DFT results

When Si5S6 (C2/m) (-1.6% [100] uniaxial strain) is calculated with r²SCAN, the lattice constant a is 6.132 Å, the lattice constant b is 10.77 Å, the lattice constant c is 6.256 Å, the density is 2.821 g/cm³, the mean distance to the nearest neighbour is 2.353 Å and the shortest distance from Si to its first shell of neighbours is 2.336 Å. We ran r²SCAN on NiBi2O6 (P42/mnm) (ferromagnetic order) and found that its lattice constant a is 4.821 Å, its lattice constant c is 9.756 Å, its density is 8.387 g/cm³ and its mean distance to the nearest neighbour is 2.050 Å. We ran HSE06 on Ta4Ru2NiPdSn4 (I-4) and found that its lattice constant a is 6.112 Å, its lattice constant c is 12.21 Å, its density is 11.39 g/cm³ and its mean distance to the nearest neighbour is 2.604 Å. When Ni2AgIn4 (R-3m) is calculated with r²SCAN, the lattice constant a is 4.215 Å, the lattice constant c is 27.16 Å, the density is 8.157 g/cm³ and the mean distance to the nearest neighbour is 2.640 Å. We ran r²SCAN on Cu2SiSe4 (I-42m) ((110)-plane biaxial strain: +1.6%) and found that its lattice constant a is 5.434 Å, its lattice constant c is 10.62 Å, its density is 4.992 g/cm³, its mean distance to the nearest neighbour is 2.317 Å, its shortest distance from Si to its first shell of neighbours is 2.289 Å and its longest distance from Si to its first shell of neighbours is 2.300 Å. When Ni5Cu3In4 (P3m1) is calculated with r²SCAN, the lattice constant a is 4.260 Å, the lattice constant c is 10.62 Å, the density is 9.382 g/cm³, the mean distance to the nearest neighbour is 2.576 Å, the shortest distance from Cu to its first shell of neighbours is 2.523 Å and the longest distance from Cu to its first shell of neighbours is 3.074 Å. We ran HSE06+D3 on Ga3AlSe2S2 (P3m1) (-1.2% uniaxial strain along [1-100]) and found that its lattice constant a is 3.635 Å, its lattice constant c is 16.27 Å, its density is 4.057 g/cm³, its mean distance to the nearest neighbour is 2.378 Å, its shortest distance from Al to its first shell of neighbours is 2.320 Å and its longest distance from Al to its first shell of neighbours is 2.497 Å. We ran r²SCAN on Zr3PdSi3 (C2/m) and found that its lattice constant a is 10.17 Å, its lattice constant b is 3.905 Å, its lattice constant c is 12.97 Å, its density is 6.375 g/cm³, its mean distance to the nearest neighbour is 2.547 Å and its β of the conventional cell is 110.1 °. When KMnVF6 (P312) ((0001)-plane biaxial strain: -3%) is calculated with HSE06, the lattice constant a is 5.332 Å, the lattice constant c is 5.843 Å, the density is 2.990 g/cm³, the mean distance to the nearest neighbour is 2.041 Å, the shortest distance from F to its first shell of neighbours is 1.941 Å and the longest distance from F to its first shell of neighbours is 2.110 Å. When Na2LaBiSe4 (P2/m) is calculated with PBEsol, the lattice constant a is 7.342 Å, the lattice constant b is 4.254 Å, the lattice constant c is 7.352 Å, the density is 5.447 g/cm³, the mean distance to the nearest neighbour is 2.969 Å and the β of the conventional cell is 109.6 °. In the lab, ZnV2O6 (C2/m) shows a = 9.245, b = 3.528, c = 6.573 Å (powder XRD, on the paper's own axes). In the lab, unstrained ZnV2O6 (C2) shows a density of 4350 kg/m³, or 4.35 g/cm³. When brannerite-type ZnV2O6 (C2/m) (-1% [001] uniaxial strain) is calculated with r²SCAN, the lattice constant a is 9.262 Å, the lattice constant b is 3.510 Å, the lattice constant c is 6.506 Å, the density is 4.464 g/cm³, the mean distance to the nearest neighbour is 1.745 Å and the shortest distance from O to its first shell of neighbours is 1.669 Å. We ran r²SCAN on Co5Ge (P-3m1) and found that its lattice constant a is 3.999 Å, its lattice constant c is 4.910 Å, its density is 8.969 g/cm³, its mean distance to the nearest neighbour is 2.421 Å, its shortest distance from Ge to its first shell of neighbours is 2.445 Å and its longest distance from Ge to its first shell of neighbours is 2.455 Å.